{"compound": "SnCdAg2Br6", "space_group": "R3", "method": "HSE06", "computed lowest direct bandgap [eV]": 3.338}
{"compound": "diamond cubic Si", "space_group": "Fd-3m", "method": "optB86b-vdW", "mean atomic volume [Å³ per atom]": 20.3, "measured": "volume = 20.02 Å³/atom (diffraction)"}
{"compound": "Bi2PbZn", "space_group": "I-42d", "method": "PBEsol", "average DOS within approximately ±0.2 eV of the Fermi level [states/eV per atom]": 0.211, "shear modulus (VRH average) [GPa]": 12.39, "polycrystalline Young's modulus (Hill) [GPa]": 33.47, "elastic constant C11 [GPa]": 47.19, "elastic constant C12 [GPa]": 32.17, "elastic constant C13 [GPa]": 32.19}
{"compound": "PbZrP2O8", "space_group": "P-3m1", "method": "r2SCAN", "remark": "doubtful", "conduction-band effective mass [mₑ]": 1.15}
{"compound": "PtSn2S3Se3", "space_group": "P3m1", "method": "HSE06+D3(BJ)", "conduction-band effective mass [mₑ]": 0.38}
{"compound": "Al2BAs3", "space_group": "P3m1", "method": "r2SCAN", "mean atomic volume [Å³ per atom]": 19.9}
{"compound": "Hg3LaSi", "space_group": "Fmm2", "method": "HSE06", "average DOS within approximately ±0.4 eV of the Fermi level [states/eV per atom]": 0.252}
{"compound": "Sc3Ir2Cu", "space_group": "Cmmm", "method": "MACE-MPA-0 (machine-learned potential)", "remark": "without LO-TO splitting", "maximum zone-center phonon frequency (no LO-TO splitting) [1/cm]": 238}
{"compound": "AlAgMg2Se4", "space_group": "I-42m", "system": "+2.4% biaxial strain in the (001) plane", "method": "BEEF-vdW", "computed lowest direct bandgap [eV]": 1.804}
{"compound": "YCaSe2", "space_group": "P4/mmm", "method": "r2SCAN", "average DOS within approximately ±0.2 eV of the Fermi level [states/eV per atom]": 0.307, "mean magnitude of the group velocity on the Fermi surface [10⁵ m/s]": 7.744, "polarization-averaged intraband plasma energy [eV]": 4.667, "basal-plane Drude plasma energy ħω_p [eV]": 4.763, "unscreened plasma frequency along c [eV]": 4.470, "orientationally averaged ρλ figure of merit [10⁻¹⁶ Ω m²]": 18.75}
{"compound": "Al6InSb7", "space_group": "R3m", "method": "r2SCAN", "formation energy per atom [eV/atom]": -0.26}
{"compound": "CdBa2O3", "space_group": "P-3m1", "method": "LAK", "conduction-band effective mass [mₑ]": 0.41}